Simulation summary

BEEF-vdW run on tetragonal ordered BeSe0.25Te0.75 (P-4m2, No. 115), Se-site P, 1 in every 8 substituted finished: calculated largest gap near EF = 2.099 eV, calculated highest occupied to lowest unoccupied eigenvalue gap = 0.000 eV
PBE0 run on Ba6Ni5O15 (R32), Pt substituting for Ni (site 2 of 3), 1 in 5 finished: calculated largest gap near EF = 2.957 eV, calculated highest occupied to lowest unoccupied eigenvalue gap = 2.957 eV, total magnetization of the cell = 2 μB, highest spin magnetic moment among all atomic sites = 1.699 μB
DD-r2SCANH run on Cs2TeI4 (I4/mmm), Sb substituting for Te, 1 in 4 finished: calculated largest gap near EF = 3.109 eV, calculated highest occupied to lowest unoccupied eigenvalue gap = 3.109 eV, total magnetization of the cell = 1 μB, highest spin magnetic moment among all atomic sites = 0.585 μB
B1WC run on hexagonal magnesium boronitride (P63/mmc, No. 194) finished: calculated largest gap near EF = 2.434 eV, calculated highest occupied to lowest unoccupied eigenvalue gap = 2.434 eV
DFT-HSE06 run on hexagonal Bi2Si3O9 (P63/m, No. 176), Bi-site Cr, 1 in every 4 substituted finished: calculated largest gap near EF = 4.226 eV, calculated highest occupied to lowest unoccupied eigenvalue gap = 4.226 eV, total magnetization of the cell = 3 μB, highest spin magnetic moment among all atomic sites = 2.854 μB
DFT-HSE06 run on triclinic In2Rb4S5 (P-1, No. 2), In-site Zn (site 2 of 2), 1 in every 8 substituted finished: calculated largest gap near EF = 2.057 eV, calculated highest occupied to lowest unoccupied eigenvalue gap = 1.075 eV, total magnetization of the cell = 1 μB, highest spin magnetic moment among all atomic sites = 0.420 μB
DFT-HSE06 run on orthorhombic Cd2OS (Pnma, No. 62) finished: calculated largest gap near EF = 1.153 eV, calculated highest occupied to lowest unoccupied eigenvalue gap = 1.153 eV
DD-r2SCANH run on monoclinic lanthanum(III) tungstate (C2/c, No. 15), La-site Sc, 1 in every 4 substituted finished: calculated largest gap near EF = 6.529 eV, calculated highest occupied to lowest unoccupied eigenvalue gap = 6.529 eV
DD-RSH-CAM run on hexagonal Ca3BSbO3 (P63/mmc, No. 194), O-site S, 1 in every 18 substituted finished: calculated largest gap near EF = 3.349 eV, calculated highest occupied to lowest unoccupied eigenvalue gap = 3.349 eV
PBE0-1/3 run on Ge6STe5 (Pm) (remark: doubtful) finished: calculated largest gap near EF = 1.342 eV, calculated highest occupied to lowest unoccupied eigenvalue gap = 1.342 eV
DD-RSH-CAM run on LiNbO2 (P63/mmc), As substituting for Li, 1 in 8 finished: calculated largest gap near EF = 1.629 eV, calculated highest occupied to lowest unoccupied eigenvalue gap = 1.629 eV, total magnetization of the cell = 2 μB, highest spin magnetic moment among all atomic sites = 0.766 μB
DFT-HSE06 run on GaAl7P3As5 (Pm), neutral As vacancy (site 4 of 5), 32-atom cell finished: calculated largest gap near EF = 0.965 eV, calculated highest occupied to lowest unoccupied eigenvalue gap = 0.387 eV, highest spin magnetic moment among all atomic sites = 0.099 μB
DFT-PBEsol run on LiNbO3-type zinc tin trioxide, Sn-site Cd, 1 in every 8 substituted finished: calculated largest gap near EF = 1.108 eV, calculated highest occupied to lowest unoccupied eigenvalue gap = 0.000 eV; vs experiment: undoped ZnSnO3 (R3c): band gap = 3.4 eV
vdW-DF2 run on monoclinic SrGe2O5 (C2/c, No. 15), Ge-site Ga (6-fold site), 1 in every 8 substituted finished: calculated largest gap near EF = 2.516 eV, calculated highest occupied to lowest unoccupied eigenvalue gap = 0.000 eV
rVV10 run on orthorhombic HBiSe2O6 (Cmc21, No. 36) finished: calculated largest gap near EF = 3.414 eV, calculated highest occupied to lowest unoccupied eigenvalue gap = 3.414 eV
HSEsol run on tetragonal SnCdNaKS4 (I-4, No. 82), Cd-site Au, 1 in every 4 substituted (remark: doubtful) finished: calculated largest gap near EF = 1.093 eV
DFT-HSE06 run on rhombohedral RuSr3NaO6 (R-3c, No. 167), Ru-site Rh, 1 in every 4 substituted (remark: not the ground state; doubtful) finished: calculated largest gap near EF = 1.353 eV
DFT-HSE06 run on La2AgP2O (C2/m) finished: calculated largest gap near EF = 0.591 eV, calculated highest occupied to lowest unoccupied eigenvalue gap = 0.591 eV
WC run on trigonal Zn5Hg2MgS8 (P3m1, No. 156), Zn-site Al (site 4 of 5), 1 in every 15 substituted finished: calculated largest gap near EF = 0.498 eV, calculated highest occupied to lowest unoccupied eigenvalue gap = 0.000 eV
DFT-HSE06 run on triclinic CaGe2O5, Ge-site Cu (site 3 of 3), 1 in every 8 substituted finished: calculated largest gap near EF = 2.159 eV, calculated highest occupied to lowest unoccupied eigenvalue gap = 1.616 eV, total magnetization of the cell = 3 μB, highest spin magnetic moment among all atomic sites = 1.010 μB
DFT-HSE06 run on Zn4SeTe3 (P-43m) finished: calculated largest gap near EF = 1.976 eV, calculated highest occupied to lowest unoccupied eigenvalue gap = 1.976 eV
DFT-HSE06 run on monoclinic Al3GaB2P6 (C2, No. 5), P-site C (next to 2 Al and 2 B), 1 in every 18 substituted (remark: doubtful: the run may have ended in a false, metastable or unconverged electronic or spin state) finished: calculated largest gap near EF = 1.181 eV, calculated highest occupied to lowest unoccupied eigenvalue gap = 0.000 eV
DFT-HSE06 run on tetragonal Al2Ru (I4/mmm, No. 139), Al-site As, 1 in every 18 substituted (remark: doubtful: a hybrid seldom loses a moment, so this one has probably kept a false state from its start) finished: calculated largest gap near EF = 0.404 eV, calculated highest occupied to lowest unoccupied eigenvalue gap = 0.000 eV, total magnetization of the cell = 0.000 μB, highest spin magnetic moment among all atomic sites = 0.000 μB; vs experiment: undoped Al2Ru (Fddd): band gap = 0.3 eV (polycrystal, 95% dense, Arrhenius fit of resistivity above 500 K)
DFT-HSE06 run on gadolinium orthoaluminate perovskite, Al-site Cd, 1 in every 8 substituted finished: calculated largest gap near EF = 5.625 eV, total magnetization of the cell = 57 μB, highest spin magnetic moment among all atomic sites = 6.939 μB; vs experiment: undoped GdAlO3 (Pnma): optical gap = 7.08 eV (host exciton energy)
DFT-HSE06 run on trigonal VPbAsO6 (P312, No. 149) finished: calculated largest gap near EF = 1.460 eV, calculated highest occupied to lowest unoccupied eigenvalue gap = 1.460 eV
DFT (LDA) run on cubic SnCd4GeO8 (F-43m, No. 216), neutral Ge-on-Sn antisite defect, supercell of 56 atoms finished: calculated largest gap near EF = 0.345 eV, calculated highest occupied to lowest unoccupied eigenvalue gap = 0.345 eV
DFT-HSE06 run on cubic AuYBa2O6 (Fm-3m, No. 225) finished: calculated largest gap near EF = 3.392 eV, calculated highest occupied to lowest unoccupied eigenvalue gap = 3.392 eV
r2SCAN+rVV10 run on monoclinic CoLaN3 (C2/m, No. 12) finished: calculated largest gap near EF = 0.682 eV, calculated highest occupied to lowest unoccupied eigenvalue gap = 0.682 eV
DFT-r2SCAN run on triclinic bismuth orthotantalate, O-site S (site 3 of 8), 1 in every 16 substituted finished: calculated largest gap near EF = 2.743 eV, calculated highest occupied to lowest unoccupied eigenvalue gap = 2.743 eV; vs experiment: undoped BiTaO4 (P-1): band gap = 2.77 eV (powder, UV-visible diffuse reflectance)
r2SCAN0 run on pyrite-type GeN2 (Pa-3), S substituting for Ge, 1 in 8 finished: calculated largest gap near EF = 3.118 eV, calculated highest occupied to lowest unoccupied eigenvalue gap = 3.118 eV
DFT-PBEsol run on orthorhombic Al4GeSiO10 (Amm2, No. 38), O-site S (site 4 of 6), 1 in every 30 substituted (remark: doubtful: the cell isn't fully relaxed) finished: calculated largest gap near EF = 2.753 eV, calculated highest occupied to lowest unoccupied eigenvalue gap = 2.753 eV
DFT-r2SCAN run on monoclinic YSrBS4 (P21/m, No. 11), B-site Ge, 1 in every 4 substituted finished: calculated largest gap near EF = 1.899 eV, calculated highest occupied to lowest unoccupied eigenvalue gap = 0.000 eV